RbTaF3 in Pm-3m (-2.25% biaxial strain in the (001) plane) was studied in LDA, where its mean atomic volume equals 14.7 Å3/atom.
Within r2SCAN+D3(BJ)-ATM, Sr5MgO6 in C2/m is found to have a mean atomic volume of 15.8 Å3/atom.
Ta3Ti3Ge2Si in P-62m was studied in r2SCAN+D3(BJ)+SOC, where its mean atomic volume equals 15.8 Å3/atom.
Within PBEsol, CaCo2SiP in Fmm2 is found to have a mean atomic volume of 13.9 Å3/atom.
MgSnTe2 in R-3m (at 1.5 GPa) was studied in HSE12s, where its mean atomic volume equals 28.4 Å3/atom.
Within HSE06, BaAsF in Cmcm ((001) in-plane biaxial strain of +1%) is found to have a mean atomic volume of 24.7 Å3/atom.
Within r2SCAN, FeP2 in Immm (remark: doubtful: it relaxed to a cell whose proportions differ from the given one's by over 8%) is found to have a mean atomic volume of 12.6 Å3/atom.
Within rev-vdW-DF2, PbF4 in I4/mmm is found to have a mean atomic volume of 15.0 Å3/atom. Experiment gives PbF4 (I4/mmm) a volume of 14.48 Å³/atom (diffraction).